Bi3Ba6Se2 (space group I4/mmm); DFT (LDA); density of states within about 0.4 eV of the Fermi level 0.291 states/eV per atom
FeCuO2 (space group P6_3/mmc), spins up-up-down-down; DFT (r2SCAN) (remark: doubtful: it relaxed to a cell whose proportions differ from the given one's by over 8%); net magnetic moment 0.00 μB/atom; vs experiment: FeCuO2 (delafossite, rhombohedral, R-3m): saturation moment per atom = 1.25 μB (powder, in a saturating field, 8 K, pulsed-field magnetization)
TiZrSe2Te2 (space group P-3m1); r²SCAN+D3(BJ); density 5.801 g/cm³; mean distance to the nearest neighbour 2.727 Å; lattice constant a 3.769 Å; lattice constant c 12.85 Å; mean distance from the Ti site to its 6 nearest neighbours 2.765 Å
Co4FeW3 (space group I4/mmm), on the lattice of Cr3FeCo4; DFT (PBEsol); bulk modulus 541 GPa
Pd2PuSi2 (space group I4/mmm), +2.4% biaxial strain in the (110) plane; LDA+SOC; net magnetic moment 0.00 μB/atom
BeHgZn3Te5 (space group Imm2); PET-OMAD-S (machine-learned potential); volume 28.0 Å³/atom
CuIrCl6 (space group C2/m); optPBE-vdW (remark: doubtful: it includes the strain energy of another functional's geometry); formation energy -0.62 eV/atom
Ge3Si6C (space group R3m), +2% biaxial strain in the (0001) plane, other dimensions held; DFT (PBEsol); density of states within about 0.2 eV of the Fermi level 0.075 states/eV per atom; energy relative to the unstrained cell 9.388 meV/atom; mean in-plane stress, positive in tension 3.970 GPa